Calculated properties

Formula, Space group, Theory, Average volume per atom [A^3/atom], measured
delafossite CuAlO2, R-3m, GGA-PBEsol, 9.9, volume 10.04 Å³/atom (diffraction)